crystal; space group; system; theory; remark; result; experiment
hexagonal Ba1 Bi1; P-6m2, No. 187; -; DFT-PBEsol; -; lowest optical phonon at the zone centre (negative if imaginary) 56.63 cm⁻¹; -
trigonal zinc selenide; P3m1, No. 156; -; DFT-PBEsol; -; volume 22 Å³/atom; ZnSe (F-43m): volume = 22.55 Å³/atom (diffraction)
tetragonal Al3 Co2 Ni1; P4/mmm, No. 123; on the lattice of Co2PtAl3; DFT-r2SCAN; -; density of states within about 0.2 eV of the Fermi level 0.326 states/eV per atom; -
rhombohedral Ga3 Hf2 Ni1; R-3m, No. 166; -; DFT-HSE06; -; lowest optical phonon at the zone centre (negative if imaginary) 90.33 cm⁻¹; -
tetragonal Ge4 Hf3 Sb4 Zr1; I4mm, No. 107; -; AM05; -; density of states within about 0.4 eV of the Fermi level 0.338 states/eV per atom; -
NaScBi2O6; R3; +3% biaxial strain in the (0001) plane, other dimensions held; DFT-HSE06; -; theoretical band gap 1.5 eV; -
monoclinic Ga1 O8 V3; Cm, No. 8; -1.2% uniaxial strain along [010]; DFT-PBEsol; -; lowest optical phonon at the zone centre (negative if imaginary) 133.4 cm⁻¹; -
cubic Bi1 Na1 Sr1; F-43m, No. 216; -; DFT-PBEsol; -; "Poisson's ratio (Hill average) 0.275; longitudinal speed of sound in a polycrystal 2.932 km/s; transverse speed of sound in a polycrystal 1.632 km/s; elastic Debye temperature 161.1 K"; -
trigonal Pt3 S1 Se3 Te2; P3m1, No. 156; -; BEEF-vdW; -; density of states within about 0.2 eV of the Fermi level 0.253 states/eV per atom; -
trigonal Al4 As1 N2 P1; P3m1, No. 156; -; DFT-PBEsol; -; formation energy -0.6 eV/atom; -
orthorhombic Ge1 O4 Rh1; Cmmm, No. 65; +1% uniaxial strain along [010]; DFT (LDA); -; theoretical band gap 0.0 eV; -
tetragonal Cd1 N1 Sc1 Y2; P4/mmm, No. 123; -; DFT-HSE06; doubtful: it includes the strain energy of another functional's geometry; formation energy -1.0 eV/atom; -